Computed values

compound & symmetry & theory & computed least direct gap [eV] & computed band gap with spin-orbit coupling [eV] & experiment \\
\hline
schafarzikite-type MnSb2O4 & - & HSE06 & 2.75 & 2.71 & band gap = 2.65 eV (optical band gap) \\
AgBCl4 & No. 112 & HSE06 & 5.49 & 5.27 & - \\